L12 Ni₃Mn; HSE06; computed band gap 0.0 eV [experimental value: band gap 0 eV (ordered fcc, metallic, no gap)]
Cs4H4S2TeSe (Cm); BLYP; computed band gap 2.7 eV
Nb₂HfC₂ (C2/m); PBEsol; computed band gap 0.0 eV
2H-CuScO₂, -3% uniaxial strain along [1-100], other dimensions held; HSE06; computed band gap 3.6 eV [experimental value: unstrained CuScO2 (phase not stated): optical gap 3.3 eV]
Pt₄LaBa (F-43m), on the lattice of CaLaPt4; HSE06; computed band gap 0.0 eV
Hg₄CdS₄Se (R3m); TPSSh; computed band gap 0.3 eV
γ′-GaSe (R-3m), at 2 GPa; r2SCAN0; computed band gap 2.5 eV [experimental value: GaSe (phase not stated) at ambient pressure: band gap 2.05 eV (298 K)]
Ga₇P₂As₃Sb₂ (R3m); HISS; computed band gap 0.6 eV
AlYLaAg (F-43m), on the lattice of MgLaYAl; HISS; computed band gap 0.0 eV
InGa3Te3S (P3m1), +2% biaxial strain in the (0001) plane, other dimensions held; HSE06+D3; computed band gap 1.0 eV
scheelite-type CaMoO4 (I41/a); DD-RSH-CAM; computed band gap 6.5 eV [experimental value: band gap 3.87 eV (powder, optical band gap)]
CdLi₂I₄ (I-42m); HSE06; computed band gap 4.1 eV
NaLiS (P4/nmm); WC; computed band gap 3.1 eV
NiRuTiW (Pmmm); HISS; computed band gap 0.0 eV
Cd2V2O7 (C2/m); GW (G0W0 from r2SCAN); computed band gap 4.4 eV
MgBaS₂O₈ (R-3), +2.4% biaxial strain in the (10-10) plane, other dimensions held; r2SCAN; computed band gap 6.7 eV